DFT results

| Formula | Space group | Case | Functional | Result | lab value |
|---|---|---|---|---|---|
| TiMoPd$_2$Si$_4$ | P4/mmm, #123 | - | GGA-PBEsol | lattice parameter a 4.125 angstrom; unit-cell parameter c 6.487 angstrom | - |
| Be$_{12}$Ta | C2/m, #12 | - | GGA-PBEsol | lattice parameter a 8.428 angstrom; length of lattice vector b 7.308 angstrom; unit-cell parameter c 4.199 angstrom | - |
| ordered Ga$_{0.6}$Al$_{0.4}$Sb | I$\bar{4}$m2, #119 | - | GGA-PBE | lattice parameter a 4.414 angstrom; unit-cell parameter c 30.91 angstrom | - |
| Ga5AlN6 | P3m1 | O substituting for N (site 6 of 6), 1 in 18 | GGA-PBE | lattice parameter a 3.215 angstrom; unit-cell parameter c 15.73 angstrom; doped-site bond distance d$_{avg}$, averaged over the 4 nearest neighbours 2.049 angstrom; volume change per atom 1.403 % | - |
| HfTaN$_2$ | P$\bar{6}$m2, #187 | - | GGA-PBE | lattice parameter a 3.043 angstrom; unit-cell parameter c 5.573 angstrom | - |
| SnSSe | P$\bar{3}$m1, #164 | at a (0001) biaxial strain of -0.8%, indices referred to the ordered structure's axes | PBE+D3(BJ) | lattice parameter a 3.725 angstrom; unit-cell parameter c 11.86 angstrom | unstrained SnSSe (CdI2 type (C6), P-3m1): a = 3.716 Å |
| Ca$_2$NiH$_4$ | Cmmm, #65 | - | GGA-PBEsol | lattice parameter a 6.845 angstrom; length of lattice vector b 7.007 angstrom; unit-cell parameter c 6.969 angstrom | - |
| ordered Sn$_{0.2}$Si$_{0.8}$C | I$\bar{4}$m2, #119 | P-for-C substitution (site 1 of 3), 1/25 substitution | GGA-PBE | lattice parameter a 3.207 angstrom; unit-cell parameter c 22.90 angstrom; doped-site bond distance d$_{avg}$, averaged over the 4 nearest neighbours 2.198 angstrom; volume change per atom 2.143 % | - |
| Sr2TiMnO6 | I4/m | - | DFT-LDA | lattice parameter a 5.363 angstrom; unit-cell parameter c 7.584 angstrom | - |
| ScInAlN$_3$ | P3m1, #156 | -1.5% biaxial strain in the (0001) plane | GGA-PBEsol | lattice parameter a 3.075 angstrom; unit-cell parameter c 7.652 angstrom | - |
| Ge5SiN8 | I-4 | Sb substituting for Ge (site 2 of 2), 1 in 10 | GGA-PBE | lattice parameter a 6.912 angstrom; unit-cell parameter c 6.929 angstrom; doped-site bond distance d$_{avg}$, averaged over the 4 nearest neighbours 2.051 angstrom; volume change per atom 3.748 % | - |
| rutile magnesium fluoride | - | - | GGA-PBE | lattice parameter a 4.684 angstrom; unit-cell parameter c 3.084 angstrom | a = 4.621, c = 3.05 Å (sellaite, rutile type, 291 K, X-ray diffraction) |
| Ta$_5$As$_4$ | I4/m, #87 | - | GGA-PBEsol | lattice parameter a 9.787 angstrom; unit-cell parameter c 3.390 angstrom | a = 9.797, c = 3.43 Å (single crystal, diffraction) |
| cubic aluminum arsenide | - | Mg-for-Al substitution, 1/16 substitution | r2SCAN meta-GGA | lattice parameter a 5.695 angstrom; doped-site bond distance d$_{avg}$, averaged over the 4 nearest neighbours 2.566 angstrom; volume change per atom 0.960 % | - |
| ordered In$_{0.5}$Ga$_{0.5}$Te | - | Cd-for-Ga substitution in a sheet, 1/9 substitution | GGA-PBE | lattice parameter a 4.291 angstrom; vertical distance between the top and bottom atoms 5.340 angstrom; doped-site bond distance d$_{avg}$, averaged over the 4 nearest neighbours 2.851 angstrom; per-atom area change ΔA/A$_0$ 1.657 % | - |
| LiGaI$_4$ (lithium tetraiodogallate) | P$\bar{4}$m2, #115 | - | PBE+D3(BJ) | lattice parameter a 4.347 angstrom; unit-cell parameter c 10.74 angstrom; ρ 4.779 g/cc; mean nearest-neighbour distance 2.702 angstrom; mean interatomic distance between gallium and its 4 nearest neighbouring atoms 2.689 angstrom | - |